Calculated properties

Compound; Space group; System; experiment; Method; Remark; Result
Hf4PdGa intermetallic; P4/mcc; gold atom occupying a palladium lattice site, 1 in 4; -; r2SCAN; -; "lattice constant a 6.663 Å; lattice constant c 5.324 Å; mean distance from the doped site to its 10 nearest neighbours 2.828 Å; change in volume per atom 0.634 %"
Zn2SiO5; Cm; -; -; HSE06; -; "lattice constant a 7.700 Å; lattice constant b 11.16 Å; lattice constant c 5.106 Å"
SrCa2Cu2; P4/mbm; K substituting for Sr, 1 in 6; -; r2SCAN; -; "lattice constant a 7.965 Å; lattice constant c 4.425 Å; mean distance from the doped site to its 4 nearest neighbours 3.328 Å; change in volume per atom 0.407 %"
Ta2CoSi2; C2/m; Mn substituting for Co, 1 in 6; -; r2SCAN; -; "lattice constant a 9.583 Å; lattice constant b 3.685 Å; lattice constant c 9.018 Å; mean distance from the doped site to its 4 nearest neighbours 2.245 Å; change in volume per atom 0.390 %"
UB2O6 (uranyl metaborate); -; zinc atom occupying a boron lattice site in a sheet, 1 in 6; -; PBEsol; -; "lattice constant a 4.129 Å; lattice constant b 13.18 Å; height between the outermost atoms 3.710 Å; mean distance from the doped site to its 3 nearest neighbours 1.907 Å; change in area per atom 2.737 %"
rutile stannic oxide; -; lutetium atom occupying a tin lattice site, 1 in 8; -; r2SCAN; -; "lattice constant a 4.797 Å; lattice constant c 3.228 Å; mean distance from the doped site to its 6 nearest neighbours 2.168 Å; change in volume per atom 2.403 %"
Y2PtCu4Ga3 intermetallic; P-4m2; zirconium atom occupying an yttrium lattice site, 1 in 8; -; r2SCAN; -; "lattice constant a 3.969 Å; lattice constant c 10.56 Å; mean distance from the doped site to its 16 nearest neighbours 3.140 Å; change in volume per atom -1.096 %"
LaAu2Zn2 intermetallic; I4/mmm; -; -; r2SCAN; -; "lattice constant a 4.155 Å; lattice constant c 12.08 Å"
Ga3Al2B10P15; P1; far pair; -; HSE06; -; "lattice constant a 5.920 Å; lattice constant b 8.372 Å; lattice constant c 9.080 Å; shortest distance between the two Al atoms 4.775 Å"
La8Ge5Bi; I-4; -; -; r2SCAN; -; "lattice constant a 9.500 Å; lattice constant c 9.439 Å"
YInGeS4; P2_1; -; -; PBEsol; -; "lattice constant a 6.408 Å; lattice constant b 6.581 Å; lattice constant c 8.316 Å"
Pd13Si2; P-1; -; -; r2SCAN; -; "lattice constant a 5.011 Å; lattice constant b 6.453 Å; lattice constant c 7.464 Å"
orthorhombic perovskite lanthanum yttriate; -; -; a = 6.086, b = 8.511, c = 5.89 Å (powder, diffraction, on the paper's own axes); HSE06; -; "lattice constant a 6.068 Å; lattice constant b 8.531 Å; lattice constant c 5.864 Å; density 6.035 g/cm³; mean distance to the nearest neighbour 2.271 Å; shortest distance between two atoms 2.234 Å"
Rb3AuSn4 intermetallic; Pmmn; mercury atom occupying a gold lattice site, 1 in 4; -; r2SCAN; -; "lattice constant a 7.211 Å; lattice constant b 13.31 Å; lattice constant c 6.625 Å; mean distance from the doped site to its 4 nearest neighbours 2.892 Å; change in volume per atom 0.062 %"
lead zirconium titanium oxide Pb3Zr2TiO9; P3m1; -; -; r2SCAN; -; "lattice constant a 5.788 Å; lattice constant c 7.202 Å"
Mg3Cd3Se2Te4; P3m1; -; -; r2SCAN; -; "lattice constant a 4.492 Å; lattice constant c 21.96 Å"
InGa2Te2Se; Cm; -; -; r2SCAN+D3(BJ); -; "lattice constant a 17.41 Å; lattice constant b 4.069 Å; lattice constant c 10.97 Å; density 5.323 g/cm³; mean distance to the nearest neighbour 2.564 Å; β of the conventional cell 109.0 °"
yttrium zirconium nitride YZrN2; P4/mmm; titanium atom occupying an yttrium lattice site, 1 in 8; -; r2SCAN; -; "lattice constant a 3.318 Å; lattice constant c 4.681 Å; mean distance from the doped site to its 6 nearest neighbours 2.248 Å; change in volume per atom -2.324 %"
Mn (manganese metal); I-43m; -; a = 8.914 Å (α, cubic, 293 K); r2SCAN; doubtful; lattice constant a 9.401 Å
magnesium aluminum selenide MgAl2Se4; I-42m; arsenic atom occupying a selenium lattice site, 1 in 20; -; PBEsol; -; "lattice constant a 5.415 Å; lattice constant c 11.81 Å; mean distance from the doped site to its 3 nearest neighbours 2.489 Å; change in volume per atom 0.099 %"
potassium thallium indium oxide K2TlInO4; P2/m; -; -; r2SCAN; -; "lattice constant a 5.861 Å; lattice constant b 3.375 Å; lattice constant c 6.408 Å"
WZnAl2 intermetallic; I-4m2; -; -; r2SCAN; -; "lattice constant a 3.703 Å; lattice constant c 8.455 Å"
Ga8P5Sb3; R3; -; -; r2SCAN; -; "lattice constant a 9.900 Å; lattice constant c 12.16 Å"
Sn7Ge2Si5; R3m; aluminum atom occupying a germanium lattice site (next to 1 Si and 3 Sn), 1 in 6; -; r2SCAN; -; "lattice constant a 4.260 Å; lattice constant c 73.95 Å; mean distance from the doped site to its 4 nearest neighbours 2.584 Å; change in volume per atom 0.105 %"
cesium silver fluoride CsAgF3; I4/mcm; -; a = 6.489, c = 8.52 Å (diffraction); r2SCAN; -; "lattice constant a 6.327 Å; lattice constant c 8.729 Å; density 5.660 g/cm³; mean distance to the nearest neighbour 2.324 Å; mean distance from Cs to its 12 nearest neighbours 3.140 Å"
Ru15Rh intermetallic; Amm2; -; -; r2SCAN; -; "lattice constant a 2.704 Å; lattice constant b 8.525 Å; lattice constant c 18.75 Å"
lanthanum yttrium oxide LaYO2; -; (11-20)-oriented slab, about 13 Å thick (on the ordered crystal's own axes); -; PBEsol; -; "lattice constant a 6.612 Å; lattice constant b 6.810 Å; mean distance to the nearest neighbour 2.205 Å; height between the outermost atoms 11.24 Å"
Ta5Rh4Pd; P4/mmm; -; -; r2SCAN; -; "lattice constant a 2.842 Å; lattice constant c 19.45 Å; density 15.04 g/cm³; mean distance to the nearest neighbour 2.781 Å; shortest distance between two atoms 2.768 Å"
YbNi2Si2; I4/mmm; -; -; r2SCAN; -; "lattice constant a 3.917 Å; lattice constant c 9.557 Å"
Mg4SSe3; Pmn2_1; -; -; HSE06; -; "lattice constant a 8.357 Å; lattice constant b 7.236 Å; lattice constant c 6.720 Å"
Ca3Mg2Al7 intermetallic; C2/m; -; -; PBEsol; -; "lattice constant a 9.807 Å; lattice constant b 5.660 Å; lattice constant c 9.685 Å"
orthorhombic MgSiN2; Pna21; Mn substituting for Si, 1 in 8; -; HSE06; -; "lattice constant a 5.322 Å; lattice constant b 6.473 Å; lattice constant c 4.976 Å; mean distance from the doped site to its 4 nearest neighbours 1.849 Å; change in volume per atom 1.351 %"